First-principles data

r²SCAN gives gamma′-Ni3Al (space group Pm-3m) a density of states within about 0.4 eV of the Fermi level of 0.609 states/eV per atom, a spin polarisation near the Fermi level of -50.91 %, a shear modulus (Hill average) of 102.1 GPa, a Young's modulus (Hill average) of 262.1 GPa, an elastic constant C11 of 276.3 GPa and an elastic constant C12 of 165.8 GPa. When it is measured, the shear modulus is 77 GPa (γ', polycrystalline average), the Young's modulus is 203.1 GPa (polycrystal, 298 K), the C11 is 223 GPa (single crystal, 300 K) and the C12 is 148 GPa (γ'). PBEsol+D3(BJ) gives Cu3AgGe2S6 (space group P1) (remark: doubtful: it includes the strain energy of another functional's geometry) an energy of mixing from Cu2GeS3 and Ag2GeS3 in the Cc structure of 7.619 meV/atom. GGA-PBEsol gives neutral Na on the Zr site in NaCuZr2F11 (space group P-1) (simulation box of 30 atoms) a net spin moment of the cell of 1 μB and a largest spin moment on one atom of 0.471 μB. r²SCAN gives Mn replacing Cu in AgCu4 (space group C2/m) (1 out of 24) a lattice constant a of 8.261 Å, a lattice constant b of 3.717 Å, a lattice constant c of 5.867 Å, a mean distance from the doped site to its 12 nearest neighbours of 2.649 Å and a change in volume per atom of 1.014 %. WC gives the (110) surface of Pd4Cu5 (space group I4/mmm) (11.3 Å film) a density of states within about 0.2 eV of the Fermi level of 0.582 states/eV per atom. PET-MAD-S 1.6 (machine-learned potential) gives Y5ScSiSe3S2 (space group Cm) a formation energy of -2.0 eV/atom. SOGGA11 gives InGa4P4As (space group Cm) a computed widest gap near the Fermi level of 1.089 eV and a computed gap between filled and empty levels of 1.089 eV. OFR2 predicts that neutral Ta on the Mo site in Ta4MoCr (space group P4/mmm) (simulation box of 24 atoms) has a density of states within about 0.4 eV of the Fermi level of 1.092 states/eV per atom.